First-principles data

Q: What does rSCAN give for rhombohedral SiGe [R-3m]?
A: The calculated lowest direct band-gap energy E_dir is 1.233 eV.

Task: estimate the GGA-PBEsol result for ZnSnPAs [I212121] (-1.5% uniaxial strain along [001]).
Answer: longest As–neighbour distance in the first coordination sphere 2.596 Å and average lateral strain 0.518 %

Q: What does r2SCAN+rVV10 give for β-tin(IV) nitride?
A: The volume per atom is 16.5 Å³/atom.

Q: What does LDA give for trigonal ZnGe₂SnO₅ [P3m1]?
A: The volume per atom is 13.6 Å³/atom.

Q: What does GGA-PBEsol give for monoclinic Ga₄PAsSb₂ [Pm]?
A: The E_form is -0.21 eV/atom.

Q: What does PET-OMat-S (machine-learned potential) give for rhombohedral HfMoCSi [R3m]?
A: The lowest optical-branch frequency at the BZ center (negative for an imaginary mode) is 133.5 cm-1.

Task: estimate the LDA result for rhombohedral SnSc₂Te₄ [R-3m] (with the lattice vectors of GeSc₂Te₄).
Answer: calculated Eg 0.00 eV

Q: What does EAM (force field) give for B20 PtAl?
A: The volume per atom is 15.3 Å³/atom.

Q: What does r²SCAN give for monoclinic silver(I) telluride (-1.5% isotropic strain within the (001) plane)?
A: The volume per atom is 22.7 Å³/atom.
Experiment gives unstrained Ag2Te (P21/c) a volume of 22.56 Å³/atom (297 K, diffraction).

Q: What does GGA-PBEsol give for tetragonal Pb₂HfTiO₆ [P4/mmm]?
A: The calculated Eg is 1.64 eV.

Q: What does GGA-PBE give for trigonal RuCoNiGe₆ [P3m1] (remark: doubtful: it includes the strain energy of another functional's geometry)?
A: The E_form is -0.11 eV/atom.

Task: estimate the GGA-PBE result for tetragonal Sr₂TiSnO₆ [P4/mmm].
Answer: E_form -2.64 eV/atom

Q: What does PBE+D3 give for wurtzite gallium(III) phosphide [P6₃mc]?
A: The volume per atom is 20.9 Å³/atom.
As measured, GaP (F-43m) has a volume of 20.24 Å³/atom (diffraction).

Q: What does WC give for thiospinel copper cobalt sulfide (remark: doubtful: it includes the strain energy of another functional's geometry)?
A: The E_form is -0.53 eV/atom.

Q: What does HSE06@PBE give for InGaS3 [R3c] (+1.5% shear strain between [11-20] and [1-100]) (remark: doubtful: the step to a band edge, which was taken from another method's bands, may not hold here)?
A: The calculated Eg is 0.94 eV.
As measured, unstrained InGaS3 (P61) has a band gap of 2.73 eV (imaging spectroscopic ellipsometry).

Task: estimate the r²SCAN result for 10H-silicon carbide [P3m1] (under 15 GPa pressure).
Answer: cell parameter a 3.018 Å, lattice constant c 24.68 Å, crystal density 3.420 g/cm3, average nearest-neighbor distance ⟨dNN⟩ 1.848 Å, shortest center-to-vertex distance in the Si coordination polyhedron 1.847 Å and longest Si–neighbour distance in the first coordination sphere 1.856 Å
As measured, SiC (10H, P3m1) at ambient pressure has a = 3.08, c = 25.18 Å. As measured, SiC (phase not stated) at ambient pressure has a density of 3.18 g/cm³ (ceramic, sintered).